Calculated properties

crystal & symmetry & case & theory & remark & result & measured \\
\hline
BaNa$_2$Se$_4$Si & I$\bar{4}$2m, #121 & - & LDA & - & calculated VBM–CBM gap 2.1 eV & - \\
Bi$_2$LiNaTe$_4$ & Imma, #74 & 62% unlike-species pairs, Imma ordering & r²SCAN & - & mass per unit volume 6.434 g/cm³; average nearest-neighbor distance 3.115 Å; cell parameter a 8.851 Å; lattice parameter b 12.64 Å; length of lattice vector c 8.840 Å & - \\
Zr4AlIn & Pmma & - & HSE & - & density of states within about 0.4 eV of the Fermi energy 0.756 states/eV per atom & - \\
Nb$_2$Se & P4/nmm, #129 & (001) in-plane biaxial strain of -2% & rev-vdW-DF2 & - & density of states within about 0.2 eV of the Fermi energy 0.750 states/eV per atom & - \\
Fe$_3$Mo$_5$ & Cmmm, #65 & - & r²SCAN & - & density of states within about 0.2 eV of the Fermi energy 0.710 states/eV per atom; degree of spin polarisation around E$_F$ 19.18 %; maximum local spin moment 2.449 μ_B & - \\
Cl$_4$CsH$_2$Rb & I422, #97 & - & r²SCAN & doubtful & reciprocal of the direction-averaged inverse hole effective mass 1.556 m₀ & - \\
ZnS (zinc sulfide) & R3m, #160 & cell parameters taken from ZnSe & revTPSS & - & calculated minimum vertical band gap 1.660 eV & unstrained ZnS (zincblende, F-43m): band gap = 3.8 eV (direct) \\
WO$_3$ (tungsten trioxide) & P$\bar{4}$2$_1$m, #113 & - & GGA-PBEsol & - & V/N 14 A^3/atom & WO3 (P21/c): volume = 13.24 Å³/atom (diffraction) \\
Mg$_4$Se$_5$Zn & R$\bar{3}$m, #166 & - & SevenNet-l3i5 (machine-learned potential) & - & bulk modulus K 66 GPa & - \\
C$_2$Hf$_3$N$_2$Ru & R$\bar{3}$m, #166 & - & MS-B86bl & doubtful: the k-mesh, or the interpolation on it, may be too coarse & density of states within about 0.2 eV of the Fermi energy 0.305 states/eV per atom & - \\
AgH$_4$NSe$_4$W & I$\bar{4}$, #82 & cell parameters taken from AgH$_4$WNS$_4$ & DD-RSH-CAM & - & onset energy of strong light absorption (abs. coeff. 10/μm) 2.325 eV; R(589 nm) 30.66 %; index of refraction at 589 nm 3.482; extinction coefficient k at 589 nm 0.007; index of refraction at 193 nm 1.825; extinction coefficient k at 193 nm 1.401 & - \\
Mg$_5$Zn & Amm2, #38 & - & PET-OMAD-S (machine-learned potential) & - & formation enthalpy 0.0 eV atom⁻¹ & - \\
Zr2WGe2 & P4/mbm & - & PET-MAD-S 1.6 (machine-learned potential) & - & VRH shear modulus G 99.35 GPa; Young's modulus (Voigt–Reuss–Hill average) 241.7 GPa; elastic stiffness constant C$_{11}$ 292.9 GPa; elastic stiffness constant C$_{12}$ 88.99 GPa; elastic stiffness constant C$_{13}$ 79.65 GPa; elastic stiffness constant C$_{33}$ 212.4 GPa & - \\
FeLiMgO$_3$ & Imm2, #44 & - & SCAN & - & calculated VBM–CBM gap 1.4 eV & - \\
NbSe$_4$Te$_2$V$_2$ & P3m1, #156 & - & rev-vdW-DF2 & - & density of states within about 0.2 eV of the Fermi energy 0.772 states/eV per atom; degree of spin polarisation around E$_F$ -22.37 %; maximum local spin moment 0.898 μ_B & - \\
Hg$_5$STe$_5$Zn & P3m1, #156 & - & PBEsol+U & - & V/N 32 A^3/atom & - \\
wurtzite cadmium selenide & - & +2.4% [1$\bar{1}$00] uniaxial strain, lateral dimensions fixed & r²SCAN & - & reciprocal of the direction-averaged inverse hole effective mass 0.280 m₀; energy difference ΔE with respect to the unstrained lattice 3.684 meV/atom; tension-positive uniaxial stress 1.692 GPa & unstrained CdSe (P63mc): hole mass = 0.6 m_e (density-of-states) \\
Sn$_2$W & Fddd, #70 & - & r2SCAN+rVV10 & - & formation enthalpy 0.2 eV atom⁻¹ & - \\
Cd$_2$S$_2$Se$_3$TeZn$_4$ & Cm, #8 & - & HSE & - & V/N 25 A^3/atom & - \\
BiN$_9$ & R$\bar{3}$, #148 & - & LDA & - & m$_e$* 2.83 m₀ & - \\
Mo$_3$W$_4$ & I4/mmm, #139 & +1% [110] uniaxial strain & GGA-PBEsol & - & V/N 16 A^3/atom & - \\
Co$_4$NiS$_8$V & R3m, #160 & (0001) in-plane biaxial strain of +3% & r2SCAN+rVV10 & - & total magnetic moment per atom 0.2 Bohr magnetons per atom & - \\
Ca$_2$LiO$_6$Ru & I4/m, #87 & - & GGA-PBEsol & without LO-TO splitting & highest Γ-point phonon frequency 737 cm^-1 & - \\
Ba$_3$Br$_2$Si & Immm, #71 & - & HSE & doubtful: it includes the strain energy of another functional's geometry & formation enthalpy -1.5 eV atom⁻¹ & - \\